With HSE06, we obtain for Ti3AlN (space group Pm-3m) a calculated energy band gap of 0.00 eV.
Calculations on K2AgSbCl6 (space group Fm-3m) with HSE06@PBE yield a calculated energy band gap of 2.21 eV.
Calculations on YLu3Ni4Sb4 (space group P-43m) (at 12 GPa) with r²SCAN yield a calculated energy band gap of 0.38 eV.
With LDA, we obtain for AlB2-type NbB2 (space group P6/mmm) (under uniaxial strain of +1% in the [0001] direction) a calculated energy band gap of 0.00 eV. Experiment gives unstrained NbB2 (P6/mmm) a band gap of 0 eV (a metal, no gap).
Calculations on W2ZrS6 (space group P3m1) with LDA yield a calculated energy band gap of 0.00 eV.
With r²SCAN, we obtain for GaInAsBi (space group P3m1) a calculated energy band gap of 0.00 eV.
With GGA-PBE, we obtain for an atomically thin sheet of HfSeTe a calculated energy band gap of 0.28 eV.
Calculations on SnPtS4 (space group P2/m) (under an applied pressure of 1 GPa) with HSE06@PBE yield a calculated energy band gap of 1.06 eV.
With GGA-PBEsol, we obtain for SnSi4C5 (space group R3m) a calculated energy band gap of 0.68 eV.
With GGA-PBE, we obtain for ε-FeSi (under an applied pressure of 16 GPa) (remark: doubtful: the gap is so narrow that the bands may be crossed or inverted) a calculated energy band gap of 0.14 eV. As measured, FeSi (B20, P213) at ambient pressure has a band gap of 0.05 eV (at low temperature, approximate).
Calculations on millerite (NiS) with r²SCAN yield a calculated energy band gap of 0.00 eV. Measurements on NiS (hexagonal NiAs-type, low-temperature phase, P63/mmc) find a band gap of 0.15 eV (single crystal, optical reflectivity).
Calculations on In5GaBi6 (space group P-4m2) (-0.75% biaxial strain in the (100) plane) with GGA-PBEsol yield a calculated energy band gap of 0.00 eV.
Calculations on YMn3Nb3Ge6 (space group P6mm) (+1.6% biaxial strain in the (0001) plane) with GGA-PBEsol yield a calculated energy band gap of 0.00 eV.
Calculations on double perovskite Ba2YNbO6 (under biaxial strain of -1.5% in the (110) plane) with RPBE yield a calculated energy band gap of 3.05 eV. When unstrained Ba2YNbO6 (Fm-3m) is measured, the band gap is 3.8 eV (powder, diffuse reflectance).
With HSE06@PBE, we obtain for PbHfO2S (space group Pmm2) a calculated energy band gap of 1.99 eV.
Calculations on Mg2HgZnO4 (space group P4mm) (+2.4% shear deformation between [110] and [001]) with GGA-PBE yield a calculated energy band gap of 0.00 eV.
With GGA-PBE, we obtain for Ag3Cu3Sn2 (space group Amm2) (under biaxial strain of -2% in the (010) plane) a calculated energy band gap of 0.00 eV.
With HSE06@PBE, we obtain for SnSiO4 (space group Cc) (+5.4% shear strain between [010] and [001]) a calculated energy band gap of 4.77 eV.
Calculations on Fe2IrPd (space group P4/mmm) with GGA-PBEsol (remark: not the ground state) yield a calculated energy band gap of 0.00 eV.
Calculations on GeBiSbTe4 (space group P2) (+2.4% biaxial strain in the (001) plane, other dimensions held) with LDA yield a calculated energy band gap of 0.00 eV. When unstrained GeBiSbTe4 (trigonal, R-3m) is measured, the band gap is 0.2 eV.
With PBE+D3, we obtain for SbAgSn2Al2 (space group P-6m2) (under an applied pressure of 1.5 GPa) a calculated energy band gap of 0.00 eV.
Calculations on CaSnBi2 (space group P4/mmm) with AM05 yield a calculated energy band gap of 0.00 eV.
With LDA, we obtain for YSc3InN5 (space group R3m) a calculated energy band gap of 0.36 eV.
With HSE06@PBE, we obtain for LiTaO3 (space group Pm-3m) a calculated energy band gap of 4.08 eV. As measured, LiTaO3 (R3c) has a band gap of 4.8 eV.
Calculations on TaMnCoAl (space group F-43m) (+1.5% strain along the [110] axis, no transverse cell relaxation) with GGA-PBE (remark: doubtful: the gap is so narrow that the bands may be crossed or inverted) yield a calculated energy band gap of 0.09 eV.
With GGA-PBE, we obtain for Y4Pd4InBi (space group P4/m) a calculated energy band gap of 0.00 eV.
With GW (G0W0 from PBEsol), we obtain for CsRbFCl (space group P4/mmm) a calculated energy band gap of 7.48 eV.
With GGA-PBEsol, we obtain for In4GaAsSb4 (space group R-3m) (under an applied pressure of 0.5 GPa) a calculated energy band gap of 0.00 eV.
Calculations on zinc-blende AgBr ((001) in-plane biaxial strain of +1.5%, no out-of-plane cell relaxation) with GW (G0W0 from PBE) yield a calculated energy band gap of 2.47 eV. In the lab, unstrained AgBr (NaCl structure, Fm-3m) shows a band gap of 2.6 eV (298 K).
Calculations on an atomically thin sheet of GeSSe (biaxial strain ε_∥ = +2%) with GGA-PBEsol yield a calculated energy band gap of 0.17 eV.
Calculations on Nb3WO8 (space group Cmmm) (under biaxial strain of +2% in the (010) plane) with GGA-PBEsol yield a calculated energy band gap of 0.00 eV.
With LDA (VWN), we obtain for Sn2Ge2SeTe3 (space group Cm) a calculated energy band gap of 0.20 eV.